When monoclinic FeFrF₃ (C2/m) is calculated with r2SCAN+U, the net spin moment is 0.00 μB per atom. When orthorhombic Zr₃Ca₅F₂₂ (P2₁2₁2) is calculated with DFT-r2SCAN, the C44 is 67.3 GPa, the C55 is 32.7 GPa and the C66 is 41.0 GPa. When hexagonal GaCoTh (P6̄2m) is calculated with DFT-r2SCAN (remark: metallic, and in good metals electrons carry most of the heat), the electron thermal conductivity k_e at room temperature (WF law) is 13 W/mK, the bulk modulus divided by modulus of rigidity is 2.57, the longitudinal sound velocity v_L is 4.08 km/s, the transverse sound velocity is 2.07 km/s, the Debye-averaged speed of sound is 2.32 km/s, the Debye temperature (Θ_D) is 261 K and the minimal lattice thermal conductivity (k_min) is 0.65 W/mK. We ran DFT-r2SCAN on orthorhombic Ga₉Pt₂Sr₃ (Immm) and found that its unscreened intraband plasma energy is 3.65 eV, its minimum unscreened plasma energy over polarizations is 2.43 eV, its energy of the lowest plasmon mode is 13.27 eV, its plasmonic figure of merit −ε′/ε″ at 633 nm is 0.19, its opaque-surface solar absorptance α_sol is 39 % and its visible transmittance T_vis at a film thickness of 10 nm is 23 %. We ran r2SCAN+rVV10 on tetragonal PrAs (P4/mmm) and found that its volume per atom is 24.7 Å³ per atom. As measured, PrAs (Fm-3m) has a volume of 26.96 Å³/atom (diffraction). When monoclinic AlBiO₃ (C2/c) is calculated with DFT-r2SCAN, the average Bader volume per Bi atom is 16.1 Å^3, the average Bader volume per Al atom is 3.2 Å^3 and the average Bader volume per O atom is 11.9 Å^3. When monoclinic AcLa₂Cs₃S₆ (C2/m) is calculated with r2SCAN+rVV10, the computed min. direct gap is 2.90 eV and the computed band gap including spin-orbit coupling is 2.78 eV. When tetragonal Ga₂La₄C (I4/mmm) is calculated with DFT-r2SCAN, the volume per atom is 29.3 Å³ per atom. When tetragonal Ir₄Cr (I4/m) is calculated with DFT-r2SCAN, the absolute local spin moment on Cr including SOC is 2.49 Bohr magnetons. We ran DFT-r2SCAN on monoclinic Pt₇La₃Si₄ (C2/m) and found that its real part of the dielectric function at 633 nm is 7.5 and its dielectric loss factor ε″ at 633 nm wavelength is 17. When La4InGa3 (R-3m) is calculated with DFT-r2SCAN, the colour parameter L* is 84, the colour parameter a* is -5, the CIELAB b* (+ yellow, − blue) is 2 and the colour coordinate C* (CIELAB) is 5. When rhombohedral Ga₂Ag₄MgCa (R3̄m) is calculated with DFT-r2SCAN, the small-sphere absorption in water over the 400–700 nm range is 21 μm²/μm³ and the small-sphere absorption in water over the 700–1350 nm range is 3.8 μm²/μm³.